r2SCAN+rVV10 gives Ti3TaMn2 in P4/mmm (remark: doubtful: it includes the strain energy of another functional's geometry) a formation energy of -0.1 eV/atom.

optB88-vdW predicts that Zr2TaNbSe4Te4 in C2/m, no. 12 (remark: doubtful: it includes the strain energy of another functional's geometry) has a formation energy of -0.9 eV/atom.

rMS-RPBEl gives AlOCl in Pca2_1, no. 29 (remark: doubtful: it includes the strain energy of another functional's geometry) a formation energy of -2.3 eV/atom. As measured, AlOCl (orthorhombic) has a formation enthalpy of -793.3 kJ/mol (298 K).

r2SCAN+D3(BJ)-ATM gives SrTa4O11 in P6_322, no. 182 (remark: doubtful: it includes the strain energy of another functional's geometry) a formation energy of -3.2 eV/atom.

PET-OMat-S+D3(BJ) (machine-learned potential) predicts that Ca3Hf2TiIr3Ga3 in Imm2, no. 44 has a formation energy of -0.5 eV/atom.

rev-vdW-DF2 gives Zr2TiVTe8 in C2/m, no. 12 a formation energy of -0.7 eV/atom.

MACE-MPA-0 (machine-learned potential) gives Zr6PtPd in I4/mmm a formation energy of -0.4 eV/atom.

PBEsol predicts that Ta3AlC in Cmcm, no. 63 has a formation energy of -0.5 eV/atom.

r2SCAN+D3(BJ) predicts that MgAg2SiS4 in I-42m, no. 121 has a formation energy of -0.8 eV/atom.

PET-MAD-S 1.6 (machine-learned potential) predicts that MgY2Zn4 in C2/m, no. 12 has a formation energy of -0.4 eV/atom.

MS1 gives Mg2ZnHgSe4 in Cm, no. 8 (remark: doubtful: the cell isn't fully relaxed) a formation energy of -0.9 eV/atom.

PET-OMat-S (machine-learned potential) predicts that L12 ScRh3 has a formation energy of -0.6 eV/atom. In experiments on it, the formation enthalpy is -207 kJ/mol (give or take 0.015, by direct synthesis calorimetry).

PET-MAD-S 1.6 (machine-learned potential) gives HfPd3 in R-3m a formation energy of -0.9 eV/atom. In the lab, HfPd3 (P63/mmc) shows a formation enthalpy of -354 kJ/mol.

LDA predicts that Pt4NiAl2Co3 in Amm2, no. 38 (remark: doubtful: it includes the strain energy of another functional's geometry) has a formation energy of -0.4 eV/atom.

PET-OMAD-S (machine-learned potential) gives InGaAl4P6 in P1, no. 1 a formation energy of -0.5 eV/atom.

HSE06 predicts that Fe3RuGa2 in P1, no. 1 (remark: doubtful: it includes the strain energy of another functional's geometry) has a formation energy of -0.2 eV/atom.

SG4 predicts that BaSrSi in Pnma, no. 62 (remark: doubtful: it includes the strain energy of another functional's geometry) has a formation energy of -0.4 eV/atom.

PBEsol gives In2AlPSb2 in I-4m2, no. 119 a formation energy of -0.1 eV/atom.

PBEsol gives Hf3Nb3Sn2 in R-3 a formation energy of -0.3 eV/atom.

BEEF-vdW predicts that La4H8BrCl3 in Pm has a formation energy of -1.2 eV/atom.

PBEsol predicts that Rb3TlTa2S2Br10 in Pmm2, no. 25 has a formation energy of -1.3 eV/atom.

BLYP gives MgLa3Al in Cmcm, no. 63 (remark: doubtful: it includes the strain energy of another functional's geometry) a formation energy of -0.2 eV/atom.

r²SCAN gives LaLu3Te2SeS in Pm, no. 6 a formation energy of -1.7 eV/atom.

r²SCAN predicts that Ba3Mo2O9 in R-3c, no. 167 has a formation energy of -2.8 eV/atom.